Computed values

WC gives CrP [I4_1md] (cell parameters taken from VP) a net spin moment of 0.3 Bohr magnetons per atom.
HSE06 gives ordered NaSbSe0.5S1.5 [C2/m] an atomic volume of 24 Å3/atom.
r2SCAN predicts that CoCu2In3 [P-3m1] has a mean density of states in a window of roughly ±0.2 eV centred on E_F of 0.351 states/eV per atom, a polycrystalline shear modulus in the Voigt-Reuss-Hill approximation of 33.73 GPa, an E_Hill of 92.16 GPa, a second-order elastic constant C11 of 178.3 GPa, a second-order elastic constant C12 of 94.08 GPa and a second-order elastic constant C13 of 78.97 GPa.
HSE06 predicts that Sc2ZrPd [P4/mmm] (remark: doubtful: it includes the strain energy of another functional's geometry) has a formation energy of -0.5 eV per atom.
PBEsol predicts that Gd3SbO3 [C2/m] (at 20 GPa) (remark: not the ground state) has a maximum first-shell bond length around gadolinium of 2.515 Å and a ΔV/V of -15.94 %.
AM05 predicts that Fe2TeS6 [P42/mnm] (at 20 GPa) has a mean density of states in a window of roughly ±0.4 eV centred on E_F of 0.649 states/eV per atom, a spin polarisation in the vicinity of the Fermi level of -10.73 % and a max. atomic spin moment m_s of 0.911 Bohr magnetons.
HSE06 predicts that MnP-type MoAs [Pnma] (+2% biaxial strain in the (001) plane) has a mean density of states in a window of roughly ±0.2 eV centred on E_F of 0.362 states/eV per atom, a ΔE vs. the undeformed cell of 10.54 meV atom⁻¹ and a mean in-plane normal stress in the tension-positive convention of 5.055 GPa.
r2SCAN predicts that Fe5Co2Ni5 [C2/m] (shear strain of +1.12% between the [010] and [001] directions) has an average nearest-neighbor distance ⟨d_NN⟩ of 2.446 Å, a shortest bond length from Co to its first coordination sphere of 2.422 Å and a maximum first-shell bond length around cobalt of 2.600 Å.
r2SCAN gives Ba7Y3O2 [Cmmm] a mean density of states in a window of roughly ±0.4 eV centred on E_F of 1.418 states/eV per atom.
r2SCAN+D3(BJ) predicts that Ag8CuSn3 [P3m1] (at 0.5 GPa) has a ρ of 9.464 g/cm^3, an average nearest-neighbor distance ⟨d_NN⟩ of 2.837 Å, a shortest bond length from Cu to its first coordination sphere of 2.625 Å, a maximum first-shell bond length around copper of 2.631 Å and a ΔV/V of -0.732 %.
r2SCAN gives CrGeO4 [P-42_1m] (cell parameters taken from MoGeO4) a net spin moment of 0.3 Bohr magnetons per atom.
vdW-DF-C09 predicts that elpasolite Cs2AgBiCl6 ((001) in-plane biaxial strain of -1.5%) has an atomic volume of 30 Å3/atom. Experiment gives unstrained Cs2AgBiCl6 (Fm-3m) a volume of 31.43 Å³/atom (293 K, diffraction).